DFT results

alpha-KHF2 (I4/mcm) by MACE-MPA-0+D3(BJ) (machine-learned potential) → V/N 14 A^3/atom; vs measured: volume = 13.68 Å³/atom (diffraction)